Calculated properties

MACE-MPA-0 (machine-learned potential) run on Sc2AuGa3 (P3m1) finished: E_form = -0.7 eV per atom
HSE06 run on LaTaO₄ (I4₁/a), +1.2% biaxial strain in the (001) plane finished: mean atomic volume = 14 Å³/atom [experimental value: unstrained LaTaO4 (Cmc21): volume = 13.72 Å³/atom (diffraction)]
r2SCAN run on SrMg2TeO6 (R-3) finished: mean atomic volume = 13 Å³/atom
PBEsol+DMFT run on Hf₂Co (I4/mcm) finished: largest screened d-shell local moment in the paramagnetic phase = 0.145 μB, largest instantaneous d-shell moment m_inst = 1.433 μB, quasiparticle mass enhancement = 1.120
BEEF-vdW run on LiH (R3m), -3% biaxial strain in the (0001) plane finished: E_strained − E_unstrained = 5.955 meV atom⁻¹, half-trace of the in-plane stress tensor (compression negative) = -3.737 GPa
r2SCAN run on Cs₄KCuO₂S (P4/mmm) finished: mean atomic volume = 34 Å³/atom
PBEsol run on Pt₂Co₃ (R-3m) finished: lowest Γ-point phonon frequency excluding acoustic modes (imaginary reported as negative) = 58.99 cm-1
LDA run on GaTaO₄ (Cmmm) finished: electron effective mass m* = 0.59 m0
HSE06 run on SrCO₃ (C2/m), on the lattice of BaCO3 finished: calculated bandgap energy = 5.4 eV
r2SCAN run on Sr₄OSe₃ (P4/mmm) finished: E_form = -2.4 eV per atom
PET-OMat-S (machine-learned potential) run on YRh₃Al₂ (P6/mmm) (remark: without LO-TO splitting) finished: highest-frequency Γ mode without LO–TO splitting = 404 cm-1
PET-OMAD-S (machine-learned potential) run on PbMg₄S₃Se₂ (C2/m) finished: E_form = -1.2 eV per atom